DFT results

1. SrGeF6 (strontium hexafluorogermanate) (space group Fm-3m), (111)-plane biaxial strain: -2.4%: r2SCAN+SOC volume 18.4 Å³/atom
2. beta-yttrium trialuminide (space group R-3m): PBEsol volume 19.0 Å³/atom
3. B20 cobalt monosilicide (space group P213), +3% [111] uniaxial strain: r2SCAN volume 10.7 Å³/atom
4. GaCo2Nb2Sb (space group I-42d): vdW-DF2 volume 17.9 Å³/atom
5. Al3PSb2 (space group P3m1): r2SCAN volume 26.3 Å³/atom
6. RhAl7 (space group P4/mmm): AM05 volume 15.2 Å³/atom
7. Bi4AuIn3 (space group I-42m): r2SCAN+SOC volume 37.4 Å³/atom
8. ordered In0.5Ga0.5P (space group Pmc21): PET-MAD-S 1.6 (machine-learned potential) volume 22.9 Å³/atom
9. GaZn2La3 (space group P4/mmm): HSE06 volume 27.0 Å³/atom
10. c-Zr3N4 (space group I-43d), +0.5% biaxial strain in the (110) plane: r2SCAN+D3(BJ) volume 11.0 Å³/atom; vs experiment: unstrained Zr3N4 (I-43d): volume 10.94 Å³/atom (diffraction)
11. CSi7 (space group Amm2): LDA volume 17.0 Å³/atom
12. MgSeO4 (magnesium selenate) (space group I-4): r2SCAN+D3(BJ) volume 17.7 Å³/atom
13. NbTiGe4 (space group F222): LDA volume 15.3 Å³/atom
14. ordered Cs0.25K0.75Cl (space group Cmmm), (010)-plane biaxial strain: +3%: r2SCAN volume 36.0 Å³/atom
15. chalcopyrite silver aluminum selenide: PET-MAD-S 1.6+D3(BJ) (machine-learned potential) volume 24.1 Å³/atom; vs experiment: volume 23.83 Å³/atom (diffraction)
16. Ga2NAs (space group R3m): PBEsol volume 16.6 Å³/atom
17. Co4ZrMg (space group F-43m): PET-OMat-S (machine-learned potential) volume 13.4 Å³/atom
18. Be2BaN2 (space group I4/mcm): mBEEF volume 13.4 Å³/atom
19. IrCr2 (space group Cmcm): BEEF-vdW volume 12.8 Å³/atom
20. TaLaBa2Se6 (space group R-3): r2SCAN volume 30.9 Å³/atom
21. InHgNO (space group Pmc21): PBEsol volume 16.5 Å³/atom
22. cubic mercuric fluoride: PBEsol volume 14.2 Å³/atom; vs experiment: volume 14.17 Å³/atom (diffraction)
23. SrMgZnN2 (space group I4mm): r2SCAN volume 16.2 Å³/atom
24. Pb5CuY (space group P4/mmm): PBEsol volume 26.6 Å³/atom